Crystal	Symmetry	System	Method	Remark	Result	experiment
CoGeN₂	No. 33	-	DFT-r2SCAN	-	volume 11 Å³ per atom	-
Yb₂PdGe₆	No. 38	-	DFT-r2SCAN	-	volume 20 Å³ per atom	Yb2PdGe6 (Cmce): volume 19.70 Å³/atom (293 K, diffraction)
Ti₆CuZn₂	No. 139	-	DFT-PBEsol	-	energy of formation -0.1 eV per atom	-
Rh₄CuAl₃	No. 123	-	DFT-r2SCAN	-	bulk modulus 213 GPa	-
CoCO2Br2	I-42d	-	r2SCAN+rVV10	-	density 3.24 g/cm³; energy above competing phases 96 meV/atom; cohesive energy 4.47 eV/atom	-
BiMnO2F2	C2/c	-	r2SCAN+rVV10	-	energy of formation -2.2 eV per atom	-
Heusler Pd2MnGe	Fm-3m	-	DFT-r2SCAN	-	energy of formation -0.4 eV per atom	-
SrCaVN₃	No. 15	spin-restricted	DFT-r2SCAN	-	volume 15 Å³ per atom	-
Gd₂ONH	No. 156	-	DFT-r2SCAN	-	net moment 0.0 μB per atom	-
NbNi₆Sb	No. 25	-	DFT-r2SCAN	-	calculated band gap 0.0 eV	-
Na3BO3	R-3c	-	DFT-r2SCAN	-	energy of formation -2.1 eV per atom	-
Cs2TlSbI6	C2/m	-	DFT-HSE06	-	calculated least direct gap 1.56 eV	-
BaNiF₅	No. 71	-	r2SCAN+U	-	largest atomic moment 0.91 μB; magnetisation 0.00 T; lead of parallel spins over the best other order -53 meV per magnetic atom	-
Sr₃Cr₂O₈	No. 166	-	DFT-PBE	-	volume 14 Å³ per atom	volume 13.89 Å³/atom (diffraction)
LiErMg₃O₅	No. 44	-	DFT-HSE06	4f levels left out	calculated least direct gap 5.90 eV	-
NpFe₂Si₂	No. 139	-	DFT-r2SCAN	-	volume 16 Å³ per atom	-
Al₂AsTe	No. 166	-	DFT-HSE06	-	calculated least direct gap 2.32 eV	-
ZrTaNbTe6	P312	-	r2SCAN+D4	-	density 7.25 g/cm³; energy above competing phases 43 meV/atom; states at Fermi level 0.56 per eV per atom	-
sodium bismuth sulfide	No. 166	-	r2SCAN+rVV10	-	volume 23 Å³ per atom	-
LiBe₂(BO₃)F₂	No. 150	-	DFT-r2SCAN	-	calculated least direct gap 6.10 eV	-
iron(III) tantalate	No. 109	transition: Néel	r2SCAN linear response	-	mean-field Néel temperature by linear response 520 K; Curie-Weiss temperature by linear response -675 K; magnon bandwidth by linear response 57 meV; magnon speed by linear response 18.6 km/s	FeTaO4 (P42/mnm): Curie-Weiss temperature -456 K
CaPb₂Te₃	No. 167	-	r2SCAN+rVV10	-	net moment 0.0 μB per atom	-
WXeBr₆	No. 15	spin-restricted	r2SCAN+rVV10	-	shear modulus 5 GPa; Young's modulus 13 GPa	-
HgO	I41md	-	r2SCAN+rVV10	-	density 12.85 g/cm³; energy above competing phases 244 meV/atom; cohesive energy 2.00 eV/atom; states at Fermi level 0.26 per eV per atom	HgO (Pnma): density 11.14 g/cm³ (298 K), cohesive energy 401.32 kJ/mol (enthalpy of atomisation at 298 K)